DFT results

rhombohedral NiSi4Ti (R-3m, rhombohedral), [11-20] axis strained uniaxially by -1%
functional: PBEsol
lattice parameter c: 22.66 Å
ρ: 4.211 g/cc
average nearest-neighbor distance: 2.351 Å
shortest Ti–neighbor distance in the first coordination shell: 2.572 Å
longest Ti bond length in the first coordination shell: 2.740 Å
mean lateral strain ε_lat: 0.308 %

rock-salt TaC (Fm-3m)
functional: PW91
enthalpy of formation: -0.7 eV per atom
experiment: formation enthalpy -34.6 kcal/mol (298 K)

Re2SSe3, sheet
functional: HSE06
remark: doubtful: this k-mesh is coarse for a metal
electron work function: 4.6 eV

Ag2CuSn (P3m1), at 5 GPa
functional: r2SCAN
remark: doubtful
average vF: 9.657 10⁵ m/s

Pb2ZrNbO6 (P4/mmm), at 20 GPa
functional: PBEsol
mean density of states in a window of roughly ±0.2 eV centred on EF: 0.318 states/eV per atom

AlCu (P-1), +2% uniaxial strain along [001], other dimensions held
functional: EAM (force field)
total energy per atom referenced to zero strain: 4.438 meV per atom
σ (uniaxial, tension positive): 4.978 GPa

marcasite ferrous disulfide, -2% isotropic strain within the (001) plane
functional: PET-OMAD-S (machine-learned potential)
softest optical mode frequency at q = 0 (negative if unstable): 205.0 cm^-1

2H-WSSe (P63mc)
functional: PBE+D3(BJ)
static k value: 13

Al3AsSe3 (R3m)
functional: WC
remark: doubtful
mean density of states in a window of roughly ±0.2 eV centred on EF: 0.430 states/eV per atom

tetragonal Co4Ge12InTm7 (P4/m, tetragonal)
functional: PBE
cell volume per atom: 18 Å³/atom

orthorhombic hafnium titanate (P21212, orthorhombic)
functional: PBE
longest O bond length in the first coordination shell: 2.191 Å

orthorhombic O9TeW2 (Cmmm, orthorhombic)
functional: PBE
remark: doubtful
electron band mass: 0.26 m0

rock-salt carborundum (Fm-3m, cubic)
functional: SevenNet-0 (machine-learned potential)
enthalpy of formation: 0.5 eV per atom
experiment: SiC (β, cubic, F-43m): formation enthalpy -65.3 kJ/mol, or -0.338 eV/atom (298 K)

ZrO2 (Pca21), -1% biaxial strain in the (001) plane
functional: PET-OMAD-S (machine-learned potential)
remark: without LO-TO splitting
highest-frequency Γ mode without LO–TO splitting: 714 cm^-1
experiment: unstrained ZrO2 (monoclinic, P21/c): highest zone-centre phonon 757 cm⁻¹ (highest Raman-active mode, Raman spectroscopy)

NbZrO4 (P-4m2), +1% biaxial strain in the (100) plane
functional: PBE
mean density of states in a window of roughly ±0.2 eV centred on EF: 0.654 states/eV per atom
total energy per atom referenced to zero strain: 1.552 meV per atom
mean in-plane stress σ∥ (positive = tensile): 2.478 GPa

orthorhombic IrNiSi2 (Pmn21, orthorhombic)
functional: r2SCAN
mean density of states in a window of roughly ±0.2 eV centred on EF: 0.151 states/eV per atom

NiCr2O4 (Fd-3m), +3% biaxial strain in the (001) plane
functional: optB88-vdW
mean density of states in a window of roughly ±0.4 eV centred on EF: 0.477 states/eV per atom
spin polarization near the Fermi level: 99.27 %
max. atomic spin moment ms: 2.645 Bohr magnetons
experiment: unstrained NiCr2O4 (Fddd): ordered moment 1.83 μB (for Ni, 2 K, neutron powder diffraction)

hexagonal IrMn6Ni (P-6m2, hexagonal)
functional: MACE-MPA-0 (machine-learned potential)
compression modulus: 152 GPa

monoclinic Al6PdPt5 (C2/m, monoclinic)
functional: PBEsol
mean Pt-site bond distance (CN = 8): 2.648 Å

tetragonal Ba3Bi2O6 (I4/mmm, tetragonal)
functional: PBEsol
electron band mass: 0.61 m0

rock-salt VN (Fm-3m)
functional: PET-OMat-S (machine-learned potential)
enthalpy of formation: -1.0 eV per atom
experiment: formation enthalpy -52 kcal/mol (298 K)

monoclinic AlGa3In2Sb6 (Cm, monoclinic)
functional: PET-MAD-S 1.6 (machine-learned potential)
cell volume per atom: 31 Å³/atom

trigonal AlAs3Ga2 (P3m1, trigonal)
functional: PBEsol
enthalpy of formation: -0.4 eV per atom

tetragonal Ge4Ni9Tb (I4/mcm, tetragonal)
functional: PBE
enthalpy of formation: -0.4 eV per atom